When Ag2PbGeTe4 (space group Ama2) is calculated with GGA-PBEsol, the heat of formation is -0.08 eV/atom.
When beta′-AgZn is calculated with PW91, the electronic density of states near the Fermi level (within about 0.2 eV) is 0.244 states/eV per atom and the average Fermi velocity is 14.14 10⁵ m/s.
When AlSi2NbO8 (space group I-4m2) is calculated with GGA-PBEsol (remark: doubtful: it includes the strain energy of another functional's geometry), the heat of formation is -2.71 eV/atom.
When akimotoite (MgSiO3) (+3% (0001) biaxial strain) is calculated with GGA-PBE, the calculated E_gap is 5.04 eV. In the lab, unstrained MgSiO3 (enstatite, Pbca) shows a band gap of 8.8 eV (300 K, normal-incidence specular reflectance).
When In3Al3N2Sb4 (space group P3m1) is calculated with r²SCAN, the heat of formation is -0.07 eV/atom.
We ran PBE+D3(BJ) on TaMoS2Se2 (space group P-6m2) and found that its unit cell dimension a is 3.285 Å, its lattice constant c is 12.35 Å, its D_calc is 7.182 g/cm^3, its ⟨d_NN⟩ is 2.500 Å, its shortest center-to-vertex distance in the Mo coordination polyhedron is 2.432 Å and its maximum first-shell Mo–neighbour separation r_max is 2.432 Å.
When Fe3Bi4O6F6 (space group I-43m) is calculated with PBE+U, the unit cell dimension a is 8.501 Å.
When Ni3CuIn2 (space group P-6m2) (at 12 GPa) is calculated with GGA-PBEsol, the electronic density of states near the Fermi level (within about 0.2 eV) is 0.485 states/eV per atom.
We ran GGA-PBEsol on AuCu3-type YTl3 (space group Pm-3m) and found that its Poisson's ratio (Voigt–Reuss–Hill average) is 0.342, its polycrystalline P-wave velocity is 2.744 km/s, its transverse sound velocity v_t of the polycrystalline aggregate is 1.345 km/s and its elastic-constant Debye temperature T_D is 153.2 K.
We ran revPBE+D3(BJ) on zincblende HgTe (uniaxial strain ∥ [001]: +2.4%, transverse dimensions constant) (remark: without LO-TO splitting) and found that its ω_max(Γ) is 111 1/cm. When HgTe (zinc blende, F-43m) is measured, the highest zone-centre phonon is 116 cm⁻¹ (film, 1.5 K, resonant Raman scattering).
When HfZrO4 (space group Pc) (-0.8% (001) biaxial strain) is calculated with GGA-PBE, the conduction-band effective mass is 1.85 m_0.
When Sr2NiWS6 (space group Fm-3m) is calculated with PET-OMat-S (machine-learned potential), the average volume per atom is 20.9 Å^3/atom.